Te6O11Br2 (Cmcm): calculated and measured properties

Volume: experiment: 16.93 Å³/atom (diffraction) | calculated: DFT-PBE 18.04 Å³/atom; r2SCAN+rVV10 16.6 Å³/atom; DFT-r2SCAN 17.21 Å³/atom; MACE-MPA-0 (machine-learned potential) 18.43 Å³/atom